Simulation summary

Task: estimate the HSE result for HfSiO₄ (hafnium orthosilicate) [Cmmm] (-1.2% biaxial strain in the (001) plane).
Answer: calculated smallest direct gap 3.541 eV

Task: estimate the mBJ result for ordered CuIn₀.₅Ga₀.₅O₂ [C2/m].
Answer: calculated smallest direct gap 1.081 eV

Q: What does PBE0@PBE give for SrH₂ (strontium hydride) [Pnma] (on the lattice of CaH2)?
A: The calculated smallest direct gap is 5.730 eV.

Experimentally, CdF2 (Fm-3m) at ambient pressure has a smallest direct gap of 8.4 eV.
Task: estimate the DFT-LDA result for cubic cadmium(II) fluoride (at 3 GPa).
Answer: calculated smallest direct gap 3.452 eV

Task: estimate the GGA-PBE result for Ge2 O6 Sn1 [C2/c].
Answer: calculated smallest direct gap 2.231 eV

Q: What does GLLB-SC give for ZrCl4 [P2/c]?
A: The calculated smallest direct gap is 6.006 eV.

Task: estimate the HSE06@PBE result for Al3B5N8 [Pmm2] (at 1.5 GPa) (remark: doubtful: the step to a band edge, which was taken from another method's bands, may not hold here).
Answer: calculated smallest direct gap 4.932 eV

Task: estimate the GGA-PBE result for ordered AlAs₀.₂₅P₀.₇₅ [P4̄3m] (+1.5% biaxial strain in the (111) plane).
Answer: calculated smallest direct gap 1.233 eV

Q: What does GGA-PBE give for GaAl2P3 [P3m1] (on the lattice of InAl2P3)?
A: The calculated smallest direct gap is 1.513 eV.

Q: What does HSE give for ordered Al₀.₇₅In₀.₂₅N [P4̄3m]?
A: The calculated smallest direct gap is 3.699 eV.

Task: estimate the GFN1-xTB (tight binding) result for Ge3 Si8 Sn1 [P3m1] (remark: doubtful: the gap is so narrow that the bands may be crossed or inverted).
Answer: calculated smallest direct gap 0.732 eV

Q: What does PBE+D3(BJ) give for AuHO [Aem2] (-2.4% biaxial strain in the (100) plane, other dimensions held)?
A: The calculated smallest direct gap is 0.316 eV.